{"formula": "B₂CoMnNi₂", "sg": "#42", "xc": "DFT-r2SCAN", "density of states within about 0.2 eV of the Fermi level [states/eV per atom]": 0.591, "spin polarisation near the Fermi level [%]": -27.09, "largest spin moment on one atom [μB]": 2.937}
{"formula": "Al₄Ni₃", "sg": "#166", "xc": "MEAM (force field)", "volume [Å³/atom]": 13.6}
{"formula": "CoGeNiSi", "sg": "#4", "case": "ε_[100] = +2.4%, uniaxial", "xc": "DFT (LDA)", "density of states within about 0.2 eV of the Fermi level [states/eV per atom]": 0.491}
{"formula": "C₂NbV", "sg": "#123", "xc": "PET-MAD-S 1.6 (machine-learned potential)", "elastic constant C44 [GPa]": 111.1}
{"formula": "high quartz (O₂Si)", "case": "-1% isotropic strain within the (0001) plane", "xc": "DFT-PBE", "energy relative to the unstrained cell [meV/atom]": 1.395, "mean in-plane stress, positive in tension [GPa]": -1.432}
{"formula": "HfSe₂Te₂Ti", "case": "free-standing 2D crystal, ε_biax = -1% in plane", "xc": "DFT-PBEsol", "density of states within about 0.2 eV of the Fermi level [states/eV per atom]": 0.366, "energy relative to the unstrained cell [meV/atom]": 1.750, "mean in-plane stress, positive in tension [N/m]": -0.689}
{"formula": "B1 AgBr", "xc": "GW (G₀W₀@PBE)", "calculated band gap [eV]": 1.80, "experiment": "band gap 2.68 eV (4.2 K, analysis of the indirect optical absorption edge)"}
{"formula": "pre-perovskite O₃PbTi", "xc": "DFT-PBE", "formation energy [eV/atom]": -2.31, "experiment": "O3PbTi (tetragonal, P4mm): formation enthalpy -1145.2 kJ/mol (298 K)"}
{"formula": "CdSSe₄Zn₄", "sg": "#44", "xc": "Stillinger-Weber (force field)", "volume [Å³/atom]": 23.1}
{"formula": "InNi₂O₆Sb", "sg": "#146", "case": "+3% isotropic strain within the (0001) plane", "xc": "DFT-PBEsol", "strain normal to the (0001) plane [%]": -3.325}
{"formula": "Ge₂NbSi₂Ti", "sg": "#22", "xc": "MS2", "density of states within about 0.2 eV of the Fermi level [states/eV per atom]": 0.271}
{"formula": "Al₅As₂P₃", "sg": "#160", "xc": "PET-MAD-S 1.6 (machine-learned potential)", "volume [Å³/atom]": 21.5}
{"formula": "La3Ti2N3O4", "sg": "I-4m2", "xc": "DFT-PBEsol", "formation energy [eV/atom]": -2.64}
{"formula": "Mg4SnSiO8", "sg": "F-43m", "case": "+3% biaxial strain in the (001) plane, other dimensions held", "xc": "PBE0@PBE", "calculated band gap [eV]": 5.00}
{"formula": "Na₄SSe", "sg": "#123", "case": "+1% isotropic strain within the (001) plane", "xc": "r2SCAN+D3(BJ)", "energy relative to the unstrained cell [meV/atom]": 0.717, "mean in-plane stress, positive in tension [GPa]": 0.596}
{"formula": "Cu2NiSn", "sg": "Cmcm", "case": "-0.5% biaxial strain in the (001) plane", "xc": "DFT-PBE", "longest distance from Ni to its first shell of neighbours [Å]": 2.853, "strain normal to the (001) plane [%]": 0.468}
{"formula": "zincblende InN", "xc": "PET-MAD-S 1.6 (machine-learned potential)", "remark": "without LO-TO splitting", "highest zone-center phonon frequency [cm-1]": 458, "experiment": "InN (F-43m): highest zone-centre phonon 457 cm⁻¹ (film, Raman scattering)"}
{"formula": "In₂N₄ScY", "sg": "#8", "case": "+1% isotropic strain within the (100) plane", "xc": "DFT-r2SCAN", "volume [Å³/atom]": 13.1}
{"formula": "cubic Na₃SbSe₄", "xc": "DFT (LDA)", "remark": "without LO-TO splitting", "highest zone-center phonon frequency [cm-1]": 248}
{"formula": "As₂Nb₅P₄Ta", "sg": "#44", "xc": "SevenNet-0 (machine-learned potential)", "remark": "without LO-TO splitting", "highest zone-center phonon frequency [cm-1]": 330}
{"formula": "Hg2SSe", "sg": "P3m1", "case": "+2% uniaxial strain along [0001]", "xc": "PET-OMat-S (machine-learned potential)", "lowest optical phonon at the zone centre (negative if imaginary) [cm⁻¹]": 24.55}
{"formula": "tetragonal YC2", "sg": "I4/mmm", "xc": "DFT-PBEsol", "volume [Å³/atom]": 13.5, "experiment": "volume 13.95 Å³/atom (diffraction)"}
{"formula": "CGe₄Si₃", "sg": "#156", "xc": "DFT-r2SCAN", "density of states within about 0.2 eV of the Fermi level [states/eV per atom]": 0.056}
{"formula": "Ba8As4OH2", "sg": "I4/mmm", "case": "+0.5% uniaxial strain along [001]", "xc": "DFT-PBEsol", "mean transverse strain [%]": -0.097}
{"formula": "BeTe₄Zn₃", "sg": "#156", "xc": "PBEsol+D3(BJ)", "volume [Å³/atom]": 25.4}
{"formula": "W2Mo3", "sg": "R-3m", "case": "at 5 GPa", "xc": "DFT-PBEsol", "volume [Å³/atom]": 15.6}
{"formula": "HgSeTe₂Zn₂", "sg": "#156", "case": "+1.5% isotropic strain within the (101̄0) plane", "xc": "Stillinger-Weber (force field)", "volume [Å³/atom]": 28.7}
{"formula": "Ge₃N₈Si₃", "sg": "#146", "case": "+2% isotropic strain within the (101̄0) plane", "xc": "PET-OMat-S (machine-learned potential)", "energy relative to the unstrained cell [meV/atom]": 11.39, "mean in-plane stress, positive in tension [GPa]": 8.368}
{"formula": "BiHg₂I", "sg": "#160", "xc": "PET-MAD-S 1.6 (machine-learned potential)", "formation energy [eV/atom]": -0.11}
{"formula": "Bi₂FeO₆Ru", "sg": "#123", "case": "P = 8 GPa", "xc": "DFT-r2SCAN", "net magnetic moment [μB/atom]": 0.60}
{"formula": "Mn", "sg": "#229", "xc": "DFT-PBEsol", "bulk modulus [GPa]": 255, "experiment": "Mn (I-43m): bulk modulus 131 GPa (powder, X-ray diffraction in a diamond anvil cell to 42 GPa)"}
{"formula": "CdI2-type Br₂Mg", "case": "+0.5% isotropic strain within the (0001) plane", "xc": "PBE+D3(BJ)", "energy relative to the unstrained cell [meV/atom]": 0.238, "mean in-plane stress, positive in tension [GPa]": 0.359}